orthorhombic Ru2RhAl3 in Cmmm, No. 65 by PBEsol → heat of formation -0.8 eV/atom
rhombohedral H4PbNCl3 in R3, No. 146, at 12 GPa by r²SCAN (remark: without LO-TO splitting) → maximum zone-center phonon frequency (no LO-TO splitting) 3297 cm-1
rosiaite-type calcium metaantimonate, under biaxial strain of -3% in the (0001) plane by HSE06@PBE → calculated smallest direct gap 5.430 eV
orthorhombic HfTi2Fe6Sn3 in Immm, No. 71 by LDA → calculated bandgap energy 0.0 eV
orthorhombic Ge3SnS2Se2 in Cmmm, No. 65 by PBEsol → bulk elastic modulus 66 GPa
tetragonal ZnGa2SiN4 in I-42m, No. 121, using the ZnIn2SiN4 cell parameters by M06 → calculated smallest direct gap 3.256 eV
wurtzite ZnSe in P63mc by PBEsol → V/N 22 Å3/atom [measured: volume 22.39 Å³/atom (diffraction)]
tetragonal lithium gallium telluride in P-4m2, No. 115 by PBEsol → stiffness matrix element C33 41.49 GPa, stiffness matrix element C44 10.73 GPa, polycrystalline Poisson's ratio ν (Hill average) 0.328, longitudinal sound speed in the polycrystalline material 3.171 km/s, vt (polycrystal) 1.604 km/s, Debye temperature (elastic) 174.3 K